Crystal; Space group; Case; Theory; Remark; Result; experiment
BaCaMgTe3; Cmcm; -1.5% biaxial strain in the (100) plane; r2SCAN; -; "lowest q = 0 optical phonon frequency ν_opt (minus sign if imaginary) 28.29 cm^-1; ⟨ε∞⟩ 5.871; orientationally averaged refractive index in the long-wavelength limit 2.423"; -
LaKO2; R-3m; -; HSE06; -; calculated minimum direct band gap 5.267 eV; -
YCuO2; C2/m; -; PBEsol; -; "⟨ε∞⟩ 5.062; orientationally averaged refractive index in the long-wavelength limit 2.250"; -
LiN3; R-3m; -; LDA; doubtful; mh* (harmonic average over directions) 1.902 mₑ; -
HgTe; F-43m; +3% uniaxial strain along [111]; Stillinger-Weber (force field); -; average volume per atom 34.1 A^3/atom; unstrained HgTe (F-43m): volume = 33.50 Å³/atom (diffraction)
Au2BaP4; Fddd; ε_biax = +1% in the (010) plane; r2SCAN; -; calculated minimum direct band gap 0.875 eV; -
Zn3CdS2Se2; P3m1; -; HSE06; -; calculated minimum direct band gap 2.421 eV; -
BaSr2Ti3O9; P4/mmm; -; HSE06; -; calculated Eg 3.31 eV; -